DFT results

Q: What does r2SCAN0 give for α-CF4 (under 8 GPa pressure)?
A: The calculated smallest direct gap is 14.44 eV.

Task: estimate the HSE06 result for ScGaO3 [R-3c].
Answer: calculated smallest direct gap 5.582 eV

Q: What does GLLB-SC give for AlGa3O6 [R3] (+2% biaxial strain in the (0001) plane)?
A: The calculated smallest direct gap is 5.345 eV.
Experimentally, Al0.5Ga1.5O3 (alloy, monoclinic beta, C2/m) has a band gap of 5.15 eV (film, XPS energy loss onset).

Q: What does HSE06 give for RaSb2O6 [P-31m, no. 162] ((0001) biaxial strain, ε = +1.5%)?
A: The calculated smallest direct gap is 4.354 eV, the energy relative to the unstrained cell is 5.929 meV/atom and the mean in-plane stress, positive in tension is 3.954 GPa.

Q: What does HSE06 give for Mg2SiS4 [P-3m1, no. 164] (uniaxially strained by +1% along [11-20])?
A: The calculated smallest direct gap is 3.338 eV, the energy relative to the unstrained cell is 0.064 meV/atom and the uniaxial stress, positive in tension is 0.560 GPa.

Task: estimate the HSE12s result for Ba4CuAuSb2 [P4/mmm, no. 123] (keeping the Ba4CuAuAs2 lattice).
Answer: calculated smallest direct gap 0.825 eV

Q: What does r2SCAN+rVV10 give for C2H7N3S2 [P-1, no. 2] (under 3 GPa pressure) (remark: doubtful: the cell may not be fully relaxed)?
A: The calculated smallest direct gap is 1.517 eV.

Q: What does HSE06 give for AlTaO4 [Cmc2_1, no. 36]?
A: The calculated smallest direct gap is 4.775 eV.

Task: estimate the HSE06@PBE result for ordered Ge0.125Si0.875 [Cm, no. 8] ((010) biaxial strain, ε = +0.8%).
Answer: calculated smallest direct gap 1.446 eV

Q: What does HSE06 give for TiOF2 [P4/mmm, no. 123]?
A: The calculated smallest direct gap is 3.822 eV.

Task: estimate the r2SCAN+D3(BJ)-ATM result for C7H5F2NO [P21].
Answer: calculated smallest direct gap 4.234 eV

Q: What does GGA-PBEsol give for RuAg2O2F4 [C2/m, no. 12] ((010) biaxial strain, ε = -2%) (remark: doubtful: it relaxed to a cell whose proportions differ from the given one's by over 8%)?
A: The calculated smallest direct gap is 0.804 eV.